First-principles data

OsAl (Pm-3m) by the RPA on formation and cohesion (on PBEsol's orbitals) → RPA cohesive energy 6.00 eV/atom, RPA energy of formation ΔE_f -0.35 eV/atom; vs experimental value: formation enthalpy = -77 kJ/mol (powder, direct synthesis calorimetry)